First-principles data

Compound	Symmetry	System	Theory	Remark	Result	expt.
orthorhombic LiK3Ge2Si2 (013)	Pnma	-	DFT-r2SCAN	-	surface energy 0.36 J m⁻²	-
Sc3WN5	P21/m	-	DFT-r2SCAN	-	mean atomic volume 12.4 Å3/atom	-
NbFe2C2	P-3m1	-	DFT-r2SCAN	-	magnetic moment 0.00 μ_B/atom	-
hexagonal InN	P63/mmc	-	DFT-r2SCAN	-	mean atomic volume 14.8 Å3/atom	InN (P63mc): volume = 15.39 Å³/atom (diffraction)
tetragonal Al8Fe4Dy	I4/mmm	-	DFT-r2SCAN	not an altermagnet, but too close in energy to one to be ranked	maximum spin polarization of the current over all directions 0.00 %; maximum altermagnetic splitting ΔE_max 0.00 eV; average altermagnetic (AM) splitting of opposite-spin bands 0.000 eV	-
triclinic In2TeSe5	P1	-	r²SCAN+rVV10	-	mean atomic volume 28.6 Å3/atom	-
wurtzite CoO	P63mc	-	r²SCAN+U	-	mean atomic volume 11.9 Å3/atom	CoO (Fm-3m): volume = 9.65 Å³/atom (diffraction)
NbMn6AlC2	Fm-3m	-	DFT-r2SCAN	-	G-modulus 84 GPa; elastic modulus 212 GPa	-
orthorhombic TiNdTe3	Pnma	-	r²SCAN+rVV10	-	mean atomic volume 27.5 Å3/atom	-
rhombohedral Ag2SeO2	R-3m	-	DFT-r2SCAN	-	mean atomic volume 18.5 Å3/atom	-
cubic Ti2C	-	-	DFT-r2SCAN	-	density 4.47 g/cm³; E_compound − E_competing phases 5 meV per atom; E_coh per atom 6.41 eV per atom; DOS at E_F 0.38 per eV per atom	-
Cu3Pd(P2O7)2	P-1	-	r²SCAN+rVV10	-	G-modulus 40 GPa; elastic modulus 98 GPa	-
tetragonal Sn2TiO4	P42/mbc	-	DFT-HSE06	-	calculated energy band gap 1.96 eV	band gap = 1.5 eV (powder, surface photovoltage spectroscopy)
Ta2NbN5	Cmcm	-	DFT-r2SCAN	-	magnetic moment 0.00 μ_B/atom	-
Rb2CrCl5·H2O	Pnma	-	r²SCAN+U	-	G-modulus 7 GPa; elastic modulus 18 GPa	-
trigonal CoVP2	P-3m1	non-spin-polarized	DFT-r2SCAN	-	mean atomic volume 12.6 Å3/atom	-
Cu2Cd2O5	I41/amd	-	DFT-r2SCAN	-	magnetic moment 0.00 μ_B/atom	-
monoclinic Sn2ZnSb2	C2	-	r²SCAN+rVV10	-	ΔE_f -0.06 eV per atom	-
tetragonal GaIr2Fe6Ge3	I-4m2	-	DFT-r2SCAN	-	density 10.85 g/cm³; E_coh per atom 4.79 eV per atom; DOS at E_F 0.554 per eV per atom	-
trigonal Mo4MnCoNiB7N7Se2S6Cl6	P3	-	r²SCAN+rVV10	-	magnetic moment 0.00 μ_B/atom	-
YAu4P2F	C2/m	-	r²SCAN+rVV10	-	ΔE_f -0.92 eV per atom	-
monoclinic YSr4CsAs4	P21/c	-	r²SCAN+rVV10	-	ΔE_f -1.24 eV per atom	-
Co5Ni4C	Immm	-	DFT-r2SCAN	-	mean atomic volume 10.3 Å3/atom	-
rhombohedral Mn3Mo4Er2B6	R-3m	-	DFT-r2SCAN	-	density 8.27 g/cm³; E_compound − E_competing phases 36 meV per atom; DOS at E_F 0.39 per eV per atom	-